{"formula": "Re4Al3", "sg": "P4/nmm, #129", "xc": "DFT (r2SCAN)", "net spin moment [μ_B/atom]": 0.00}
{"formula": "ScHf4Tc3O", "sg": "P4/mmm, #123", "xc": "DFT (r2SCAN)", "shear modulus [GPa]": 79, "E [GPa]": 205}
{"formula": "BaGa2Ge2", "sg": "I4/mmm, #139", "xc": "a learned potential, on a structure that the potential relaxed and DFT didn't", "V_MLIP (MLIP-relaxed geometry, not DFT-relaxed) [Å3/atom]": 23.16, "energy of formation ΔEf from a machine-learned interatomic potential at the geometry optimized with that potential rather than DFT [eV atom⁻¹]": -0.383, "MLP-predicted formation energy with respect to competing phases for a structure relaxed by the MLP only, without DFT [meV atom⁻¹]": 76}
{"formula": "Au3NbTe4", "sg": "Fmm2", "xc": "r2SCAN+rVV10", "r2SCAN phonon thermal conductivity in the a direction at 300 K from Boltzmann transport theory [W/m-K]": 0.74, "b-axis κl at T = 300 K obtained by solving the BTE with the r²SCAN functional [W/m-K]": 0.68, "lattice thermal conductivity κL in the c direction at 300 K from the phonon BTE with the r2SCAN functional [W/m-K]": 0.36, "phonon MFP at 50% of cumulative κL at 300 K from the Boltzmann transport equation with r2SCAN [nm]": 30.0, "average lattice thermal conductivity κL at 300 K without isotope scattering (Boltzmann transport equation, r2SCAN) [W/m-K]": 0.59, "proportion of heat-carrying phonon scattering due to four-phonon interactions in an r2SCAN BTE calculation at 300 K [%]": 19.4}
{"formula": "Zr2Si", "sg": "I4/mcm", "xc": "DFT (r2SCAN)", "shear modulus [GPa]": 95, "E [GPa]": 230}
{"formula": "Mg6SeS5", "sg": "P-4m2, #115", "xc": "hybrid DFT (HSE06)", "formation energy per atom [eV atom⁻¹]": -1.46}
{"formula": "Ga19P7Se13", "sg": "Cm", "xc": "a fit to the RPA's screening (on r2SCAN's bands)", "range-separation parameter μ [Å⁻¹]": 1.20}
{"formula": "Li2PtAl", "sg": "F-43m", "experiment": "volume = 13.47 Å³/atom (diffraction)", "xc": "DFT (r2SCAN)", "volume [Å3/atom]": 13.6}